DFT results

crystal, space group, case, method, computed E_g (direct) [eV], experimental value
β-InSe, P63/mmc, -0.5% uniaxial strain along [11-20], RS-DDH, 1.307, "unstrained InSe (P63/mmc): band gap 1.34 eV (single crystal, 17 K, optical absorption edge)"